First-principles data

[GGA-PBE] double perovskite Ba₂CaTeO₆, at 6 GPa (remark: without LO-TO splitting): highest-frequency Γ mode without LO–TO splitting = 748 cm⁻¹ [experimental value: Ba2CaTeO6 (Fm-3m) at ambient pressure: highest zone-centre phonon = 748 cm⁻¹ (powder, Raman)]